At the PBEsol level, Co<sub>3</sub>Ir<sub>3</sub>MoTi (space group P-4m2, No. 115) (+2% biaxial strain in the (001) plane, other dimensions held) shows an avg. NN distance r<sub>NN</sub> of 2.621 Å, a shortest Ir nearest-neighbour distance of 2.612 Å and a distance from Ir to its farthest first-shell neighbor of 2.684 Å. Experiment gives AlGaO3 (alloy, R-3c) a band gap of 6.45 eV (film, XPS energy-loss onset). According to PBE, AlGaO<sub>3</sub> (space group Cm, No. 8) (+2% biaxial strain in the (001) plane) has a calculated electronic band gap of 3.07 eV. At the PET-MAD-S 1.6 (machine-learned potential) level, Mo<sub>3</sub>NbN<sub>4</sub> (space group P-3m1, No. 164) shows a volume of 10.2 Å³ per atom. Experimentally, CuBr (F-43m) has an electron mass of 0.28 m_e (from emission band temperature shift, exciton-electron collision emission). At the PBEsol level, γ-CuBr (space group F-43m) shows a m<sub>e</sub>* of 0.12 m₀. According to rigid-ion Morse (force field), ScAlO3 perovskite (space group Pnma) (+2.4% biaxial strain in the (001) plane) has an energy relative to the unstrained structure of 14.37 meV atom⁻¹ and a direction-averaged in-plane stress σ<sub>ip</sub> (positive for tension) of 9.675 GPa. At the PBEsol+U level, WTi3O8 (space group Cm) (-2.4% biaxial strain in the (001) plane) shows a calculated electronic band gap of 0.00 eV. At the PBEsol level, MoWS<sub>2</sub>Se<sub>2</sub> (space group P-3m1, No. 164) (+1% uniaxial strain along [1-100]) (remark: doubtful) shows a m<sub>e</sub>* of 0.71 m₀. According to SevenNet-0 (machine-learned potential), NbTaAgLiO<sub>6</sub> (space group R3, No. 146) has a volume of 12.0 Å³ per atom. According to r2SCAN, BaSrTi2O6 (space group Pmm2) (+1.6% uniaxial strain along [001]) has a m<sub>e</sub>* of 0.73 m₀. At the PET-OMAD-S (machine-learned potential) level, Ta3W2C5 (space group I4/mmm) shows a bulk elastic modulus of 327 GPa. At the PET-OMAD-S (machine-learned potential) level, ordered Mg<sub>0.5</sub>Zn<sub>0.5</sub>O (space group P4/mmm, No. 123) (+1% biaxial strain in the (001) plane) shows a volume of 9.7 Å³ per atom. At the PBE+U level, CrFe<sub>2</sub>Pb<sub>3</sub>O<sub>8</sub> (space group P2<sub>1</sub>, No. 4) shows a volume of 13.8 Å³ per atom. According to SevenNet-0 (machine-learned potential), 6H-GeC (started as P63mc (form 2)) has an enthalpy of formation of 0.41 eV per atom. Experiment gives unstrained SiO2 (P3121) a volume of 12.58 Å³/atom (diffraction). At the vdW-DF-cx level, α-quartz SiO<sub>2</sub> (-1.5% biaxial strain in the (0001) plane) shows a volume of 11.7 Å³ per atom. At the PET-OMAD-S (machine-learned potential) level, Cd4Te3Se (space group P-43m) (+1.5% biaxial strain in the (111) plane) shows a volume of 33.2 Å³ per atom. At the PBE level, La2Ge (space group P63/mmc) shows a bulk elastic modulus of 50 GPa.